Simulation summary

When AgCl (P63/mmc) is calculated with vdW-DF3-opt1, the theoretical minimum vertical band gap is 1.340 eV. Experimentally, AgCl (Fm-3m) has a smallest direct gap of 5.15 eV. We ran GW (G0W0@r²SCAN) on CdS2Se2Zn3 (Amm2) (at the lattice parameters of MgZn3S2Se2) and found that its theoretical minimum vertical band gap is 2.492 eV. When S2Se4Zr3 (P-3m1) is calculated with HISS, the theoretical minimum vertical band gap is 1.857 eV. When anatase-type NOTa (ε_biax = -4.5% in the (001) plane) is calculated with TASK, the theoretical minimum vertical band gap is 3.072 eV. In experiments on unstrained NOTa (C2/m), the smallest direct gap is 2.59 eV (powder, optical). We ran rVV10 on PbCdBr2I2 (C2/m) and found that its theoretical minimum vertical band gap is 2.374 eV. When ordered Ga0.5Al0.5As (Cm) is calculated with HISS, the theoretical minimum vertical band gap is 2.082 eV. We ran mTASK on Cu2Al2SSe3 (C2) and found that its theoretical minimum vertical band gap is 2.651 eV. When Al2As2InP (Imm2) (under 2 GPa) is calculated with PBEsol, the theoretical minimum vertical band gap is 1.616 eV. We ran Hartree-Fock on CuGaTe4Zn2 (I-42m) (ε_biax = +0.8% in the (100) plane) and found that its theoretical minimum vertical band gap is 7.386 eV. When Al2Ir3Mn3Ta3Tl (Imm2) (ε_biax = -2.25% in the (001) plane) is calculated with HSE06, the theoretical minimum vertical band gap is 1.435 eV, the strain energy is 19.64 meV per atom and the avg. in-plane stress (+ = tension) is -9.685 GPa. When MgGa2Te4 (P-42m) is calculated with rSCAN, the theoretical minimum vertical band gap is 1.022 eV. When half-Heusler AsCdNa is calculated with HSEsol, the theoretical minimum vertical band gap is 0.240 eV. We ran HSE06 on CsHg2RbS4Tl2 (P2) (biaxially strained by +1% in the (001) plane, cell otherwise fixed) and found that its theoretical minimum vertical band gap is 2.276 eV. When CdPb4STe4 (R-3m) (+1% uniaxial deformation along [1-100]) is calculated with HSE06, the theoretical minimum vertical band gap is 1.080 eV, the strain energy is 0.418 meV per atom and the uniaxial tensile stress (negative in compression) is 0.416 GPa. We ran HSEsol on ordered MgS0.2Se0.8 (I4/mmm) and found that its theoretical minimum vertical band gap is 2.966 eV. We ran PBEsol+D3(BJ) on BaBi2S4 (Cmcm) (on the lattice of SrBi2S4) and found that its theoretical minimum vertical band gap is 0.856 eV. We ran rVV10 on NbOClBr2 (C2) (-0.8% uniaxial strain along [100]) and found that its theoretical minimum vertical band gap is 1.880 eV. We ran HSE06 on CaGa2Te4 (P-42m) and found that its theoretical minimum vertical band gap is 1.416 eV. We ran QSGW on CdK2MgP2 (P-4m2) and found that its theoretical minimum vertical band gap is 2.006 eV. When AlBa2O6Ta (Fm-3m) (under 10 GPa) is calculated with HSE06, the theoretical minimum vertical band gap is 4.858 eV. When chalcopyrite ZnSiAs2 (I-42d) is calculated with GLLB-SC, the theoretical minimum vertical band gap is 1.948 eV. In experiments on it, the smallest direct gap is 2.13 eV (chalcopyrite, 298 K). When CaO6Sc2Ti (R3) is calculated with HSE06, the theoretical minimum vertical band gap is 5.244 eV. When Cd3PbSe3Te (Pmm2) (ε_biax = -3% in the (010) plane) is calculated with B3LYP, the theoretical minimum vertical band gap is 2.529 eV. When CdI2-type S2Si (+1% uniaxial deformation along [11-20]) is calculated with LDA, the theoretical minimum vertical band gap is 1.805 eV. When ordered Sn0.125Si0.875 (I-42m) (ε_biax = -1% in the (001) plane) is calculated with HSE06, the theoretical minimum vertical band gap is 1.222 eV. When BaFNaS (P4/nmm) is calculated with HSE06, the theoretical minimum vertical band gap is 4.339 eV. We ran HSE06 on AgLuOSe (P4/nmm) and found that its theoretical minimum vertical band gap is 1.820 eV. We ran LAK on alpha-PbO2-type GeO2 and found that its theoretical minimum vertical band gap is 2.975 eV. When GeO2 (rutile, P42/mnm) is measured, the band gap is 4.68 eV (10 K, optical absorption). When fluorite CaF2 (-0.75% uniaxial deformation along [111]) is calculated with evGW0@r²SCAN, the theoretical minimum vertical band gap is 11.59 eV. As measured, unstrained CaF2 (Fm-3m) has a smallest direct gap of 12.1 eV (far-UV reflectance). We ran GW (G0W0@HSE06) on AlB2N3 (I-4m2) and found that its theoretical minimum vertical band gap is 5.600 eV. We ran r²SCAN+D3(BJ) on Mg4ZnSe5 (I4/m) and found that its theoretical minimum vertical band gap is 1.928 eV. We ran HSE06 on MgO2Sr (I4_1/amd) and found that its theoretical minimum vertical band gap is 4.903 eV.